Computed values

formula, space group, system, observed, method, result
Ag2F5OP, "Imm2, No. 44", in the Ag2AsOF5 lattice, -, GW (G₀W₀@r2SCAN), computed smallest direct gap 5.329 eV
Cd2Zn3O5, Cm, -1.2% uniaxial strain along [100], "Cd0.4Zn0.6O (alloy, wurtzite, P63mc): optical gap = 2.95 eV (direct, electrodeposited polycrystalline film, optical transmission)", HSE06, "computed smallest direct gap 1.611 eV; energy relative to the unstrained cell 0.821 meV/atom; uniaxial stress, positive in tension -1.610 GPa"
SrZn2N2, P-3m1, -, band gap = 1.6 eV (powder), AM05, computed smallest direct gap 0.576 eV
Zn2AlNO2, Cmc21, -, -, LDA, computed smallest direct gap 2.071 eV
Cs2TiF6, P-3m1, -, -, revPBE0+SOC, computed smallest direct gap 8.044 eV
Cl6STl2, "Immm, No. 71", -, -, HSE06, computed smallest direct gap 3.188 eV
HgGaCl4, P-1, -, -, RS-DDH, computed smallest direct gap 4.981 eV
NaBaAgHfSe4, I-4, -, -, r2SCAN+rVV10, computed smallest direct gap 1.870 eV